Computed values

Q: What does RPBE give for CdHgBeTe3 (P3m1)?
A: The conduction-band effective mass is 0.07 m_0.

Q: What does PBE give for Cs2HfCl6 (caesium hafnium chloride) (Fm-3m)?
A: The volume is 34 Å^3/atom.

Q: What does PBEsol give for Ge5Si3 (P3m1) (uniaxial strain ∥ [1-100]: +1.6%)?
A: The mean transverse normal strain is -0.306 %.

Q: What does vdW-DF-cx give for CrFePtPd (Pmm2) ([001]–[010] shear strain: +2.25%)?
A: The magnetic moment is 0.0 μB/atom.

Q: What does PBEsol give for SnGe2N4 (Imma) (+1% equibiaxial strain in (001))?
A: The longest N bond length in the first coordination shell is 2.139 angstrom and the relative change in the (001) interplanar spacing is -0.835 %.

Task: estimate the PBEsol result for CsSnCl2Br perovskite (P4/mmm) (+2% equibiaxial strain in (001)).
Answer: volume 37 Å^3/atom

Task: estimate the r2SCAN result for LaAgOSe (P3m1).
Answer: volume 24 Å^3/atom

Q: What does PBEsol give for GeSc2Se2Te2 (I-4m2) (-1.6% equibiaxial strain in (001))?
A: The relative change in the (001) interplanar spacing is 0.330 %.

Q: What does HSE06@PBE give for Pb2SeSO6 (Pm)?
A: The calculated band-gap energy is 4.1 eV.

Q: What does PBE give for CuCd2GaS4 (I-42m) (-1.2% equibiaxial strain in (100))?
A: The length of lattice vector c is 11.26 angstrom, the density ρ is 4.543 g cm⁻³, the avg. NN distance r_NN is 2.383 angstrom, the shortest S–X distance (X in the first shell) is 2.328 angstrom, the longest S bond length in the first coordination shell is 2.543 angstrom and the relative change in the (100) interplanar spacing is 1.564 %.

Task: estimate the LDA result for Zn2GaIn3O8 (Cm).
Answer: volume 12 Å^3/atom

Q: What does r²SCAN+D4 give for tetragonal bismuth(III) oxybromide?
A: The volume is 21 Å^3/atom.
In experiments on it, the volume is 20.64 Å³/atom (diffraction).

Task: estimate the PBE result for PbLaFe2O6 (R32).
Answer: DOS within ~0.2 eV of E_F 0.338 states/eV per atom, spin polarization near the Fermi level -46.29 % and largest on-site spin moment 2.975 Bohr magnetons

Q: What does PBE give for InFeO3 (R32) (-1.5% uniaxial strain along [0001])?
A: The volume is 12 Å^3/atom.
As measured, unstrained InFeO3 (P63/mmc) has a volume of 11.67 Å³/atom (296 K, diffraction).

Q: What does rev-vdW-DF2 give for PbSiN2 (P-6m2)?
A: The volume is 16 Å^3/atom.

Q: What does PBEsol give for Au2MnGeS4 (I-42m)?
A: The volume is 21 Å^3/atom.

Task: estimate the optB88-vdW result for SnCdTe2 (R3m).
Answer: calculated min. direct gap 0.489 eV

Q: What does rev-vdW-DF2 give for FeNbS2Te2 (P-6m2)?
A: The length of lattice vector a is 3.407 angstrom, the length of lattice vector c is 12.49 angstrom, the density ρ is 6.189 g cm⁻³ and the avg. NN distance r_NN is 2.559 angstrom.

Task: estimate the HSE06 result for HfMo2TiO8 (P2/m) (uniaxial strain ∥ [001]: +1.5%).
Answer: calculated band-gap energy 0.0 eV

Q: What does PBEsol give for B20 ruthenium monosilicide (remark: without LO-TO splitting)?
A: The highest optical phonon frequency at Γ is 447 cm^-1.

Q: What does LAK give for MnSe (manganese monoselenide) (R-3m)?
A: The volume is 21 Å^3/atom.
In experiments on MnSe (P63mc), the volume is 24.70 Å³/atom (diffraction).

Task: estimate the PBEsol result for a sheet of Ti2SSe3 (-1.5% uniaxial strain in its plane, at right angles to a shortest lattice vector) (remark: doubtful).
Answer: DOS within ~0.2 eV of E_F 0.267 states/eV per atom

Q: What does PBEsol give for WCu (R-3m)?
A: The E_f is 0.4 eV per atom.

Task: estimate the PBE result for Mg3Zn2O5 (R-3m) (under 4 GPa).
Answer: conduction-band effective mass 0.32 m_0

Task: estimate the LAK result for AlAs (aluminium arsenide) (-3% equibiaxial strain in (001)) (remark: without LO-TO splitting).
Answer: highest optical phonon frequency at Γ 380 cm^-1
Measurements on unstrained AlAs (zinc blende, F-43m) find a highest zone-centre phonon of 363 cm⁻¹ (Raman).

Task: estimate the PBEsol result for Pt2Co2GeSi3 (Pm).
Answer: volume 13 Å^3/atom

Q: What does PBE give for MgCd2ZnS4 (P3m1) (P3m1 order with 20% unlike pairs) (remark: doubtful: it includes the strain energy of another functional's geometry)?
A: The E − E(P3m1 order, 40% unlike pairs) is -0.526 meV per atom.

Task: estimate the PBE result for a nanosheet of ZrSnS4 (uniaxial strain ε_yy = +1%, y in-plane and ⊥ shortest lattice vector).
Answer: electron affinity χ 6.3 eV

Task: estimate the PBE+D3(BJ) result for a nanosheet of Ga2SeS (strained +4.5% along both in-plane axes) (remark: doubtful).
Answer: VBM depth below vacuum 5.7 eV

Q: What does PBE+U give for Na2MnC2O6 (P21/c)?
A: The length of lattice vector a is 5.939 angstrom, the lattice parameter b is 8.285 angstrom, the length of lattice vector c is 6.570 angstrom and the cell angle beta (conventional cell) is 117.4 deg.

Task: estimate the PBE result for Li2NbBiO6 (R-3).
Answer: volume 12 Å^3/atom

Q: What does PBE give for PbSi2C3 (Imm2) (+2.4% uniaxial strain along [010]) (remark: doubtful)?
A: The harmonic average of the effective mass of holes over crystal directions is 0.896 m_0.